First-principles data

DFT (PBEsol) predicts that TaW7 [P4/mmm] has a bulk modulus of 309 GPa.
HSE06 hybrid DFT predicts that Ti<sub>3</sub>Cu<sub>4</sub> [I4/mmm] ((001) biaxial strain, ε = -2%) has a volume of 13.6 Å³ per atom. Experimentally, unstrained Ti3Cu4 (I4/mmm) has a volume of 13.86 Å³/atom (diffraction).
r2SCAN meta-GGA predicts that AlNbO<sub>4</sub> [F-43m] has a mean electron effective mass of 2.38 electron masses.
r²SCAN+rVV10+SOC predicts that CsCl3 [R-3m] (remark: doubtful) has a mean electron effective mass of 0.98 electron masses.